Computed values

Formula	Space group	Case	Method	Remark	Result	measured
In2Ga4P3As3	Cm	-	DFT (PBEsol)	-	mean atomic volume 23 Å³/atom	-
B20 RuGe (001) surface	-	thickness t = 7.3 Å	hybrid DFT (HSE06)	-	work function 4.7 eV	-
hexagonal ordered Al0.75Ga0.25N	P63mc	-	DFT (PBEsol)	-	theoretical bandgap energy 3.4 eV	Al0.75Ga0.25N (alloy, wurtzite, P63mc): band gap 5.25 eV (film, 300 K, deep-UV photoluminescence)
orthorhombic CoNiCu2 (110) surface	Pmmm	thickness t = 8.1 Å	DFT (r2SCAN)	doubtful: it includes the strain energy of another functional's geometry	surface formation energy 1.8 J m⁻²	-
rhombohedral ordered In0.5Ga0.5Te	R-3m	-	DFT (r2SCAN)	-	density of states N(E) averaged over approximately EF ± 0.4 eV 0.400 states/eV per atom	-
W4S7Te	P3m1	Ta substituting for W (site 4 of 4), 1 in 12	PET-OMat-S+D3(BJ) (machine-learned potential)	-	substitutional energy -0.8 eV	-
rhombohedral Al2NP	R3m	-	DFT (PBEsol)	-	compression modulus 99 GPa	-
monoclinic ordered WS1.75Se0.25	Cm	Cl incorporated on the S sublattice (Cl(S)) (site 4 of 7), site fraction 1/14	PET-OMat-S+D3(BJ) (machine-learned potential)	-	substitutional energy 0.8 eV	-
rhombohedral RhCo (11-20) surface	R-3m	thickness t = 6.5 Å	DFT (PBE)	doubtful: it includes the strain energy of another functional's geometry	surface formation energy 2.4 J m⁻²	-
zinc-blende GaN	F-43m	(110) surface, 6.3 Å film	PBE0@PBE	-	theoretical Eg (direct) 3.688 eV	bulk GaN (zincblende, F-43m): band gap 3.3 eV (0 K)
SeS3	Im-3m	-	PBEsol+D3(BJ)	-	mean atomic volume 17 Å³/atom	-
orthorhombic CsI3 (001) surface	Pnma	thickness t = 15.1 Å	PBE+D3(BJ)	-	theoretical bandgap energy 1.9 eV	bulk CsI3 (Pnma): band gap 1.79 eV (single crystal)
tetragonal ordered Mg0.5Hg0.5S (110) surface	P4/mmm	thickness t = 13.6 Å	DFT (r2SCAN)	-	work function 5.0 eV	-
PbBi	-	film, in (001) orientation,, slab thickness of about 13 Å	DFT (PBE)	-	work function 3.7 eV	-
rhombohedral ScBi2FeO6	R3	-	AM05+U	not the ground state	maximum local spin moment 4.259 Bohr magnetons	-
cubic MoSi3C4	P-43m	-	DFT (PBEsol)	not the ground state; doubtful	density of states N(E) averaged over approximately EF ± 0.4 eV 0.452 states/eV per atom; maximum local spin moment 0.463 Bohr magnetons	-
inverse Heusler Mn2CoGe	-	-	DFT (PBEsol)	doubtful	unit cell dimension a 5.647 Å	a = 5.8 Å (polycrystal, powder XRD)
InGaAlAs3	-	(100) film, about 8 Å thick ({100} on the underlying tetragonal axes), with Sb for the outermost As	HSE06@PBE	-	conduction band minimum below the vacuum level 3.7 eV	-
monoclinic Ca5ZnO6	P2/m	-	HSE06@PBE	-	theoretical bandgap energy 5.0 eV	-
FeSi-type MnSi (001) surface	-	thickness t = 9.0 Å	PW91	doubtful: it includes the strain energy of another functional's geometry	surface formation energy 2.0 J m⁻²	-
Nb2MoN3	Cmcm	(100) surface, 4.4 Å film	DFT-LDA	-	density of states N(E) averaged over approximately EF ± 0.2 eV 0.948 states/eV per atom	-
tetragonal BaSrRuSnO6	I-4	-	RPBE	-	density of states N(E) averaged over approximately EF ± 0.4 eV 0.330 states/eV per atom; spin polarization near the Fermi level -83.53 %; maximum local spin moment 1.083 Bohr magnetons	-
tetragonal PdSi (101) surface	P4/nmm	thickness t = 11.3 Å	DFT (PBE)	-	theoretical bandgap energy 0.0 eV	bulk PdSi (B31, Pnma): band gap 0 eV (a metal, no gap)
trigonal ordered Cd0.5Zn0.5S0.5Se0.5	P3m1	-	DFT (PBEsol)	-	heat of formation -0.6 eV/atom	-
cubic TaWMo2 (110) surface	Fm-3m	thickness t = 6.8 Å	PW91	-	density of states N(E) averaged over approximately EF ± 0.2 eV 1.092 states/eV per atom	-
monoclinic FePtPd2Ni2 (100) surface	C2	thickness t = 4.3 Å	DFT (PBEsol)	-	theoretical bandgap energy 0.0 eV	-
rhombohedral CdCl2	R-3m	nanosheet, 1-layer-thick film	LDA (VWN)	-	theoretical bandgap energy 3.7 eV	bulk CdCl2 (R-3m): band gap 6.4 eV (single crystal, near-normal-incidence reflectance)
monoclinic ordered Sc0.8Al0.1In0.1N	P2/m	-	DFT-LDA	-	aggregate shear-wave velocity VS 5.654 km s⁻¹; θD^el 842.5 K	-
monoclinic CdSnSi2O6	C2/c	neutral Si-on-Cd antisite defect (Si(Cd)), 40-atom supercell, referenced to the pure elements	DFT (r2SCAN)	-	formation enthalpy 1.0 eV	-
NaTi2O3	P-3m1	-	DFT (PBE)	-	density of states N(E) averaged over approximately EF ± 0.4 eV 0.347 states/eV per atom	-
cubic CaMgCr4O8	F-43m	-	DFT (PBE)	not the ground state	maximum local spin moment 3.102 Bohr magnetons	-
VO2	-	film, in (100) orientation,, thickness ≈ 11 Å, S substituted for the outermost O	vdW-DF-C09	-	theoretical bandgap energy 0.0 eV	-